{"compound": "rock-salt ZrN", "space_group": "#225", "system": "NSP calculation", "method": "r2SCAN+rVV10", "cell volume per atom [Å³/atom]": 12.0, "measured": "ZrN (Fm-3m): volume 11.99 Å³/atom (diffraction)"}
{"compound": "Rb₂MgV₂O₇", "space_group": "#113", "method": "r2SCAN+U", "cell volume per atom [Å³/atom]": 17.8}
{"compound": "BaCrF₅", "space_group": "#19", "method": "r2SCANh", "cell volume per atom [Å³/atom]": 13.9}
{"compound": "ErNiO3", "space_group": "Pnma", "method": "r2SCAN", "cell volume per atom [Å³/atom]": 10.3, "measured": "ErNiO3 (P21/c): volume 10.52 Å³/atom (diffraction)"}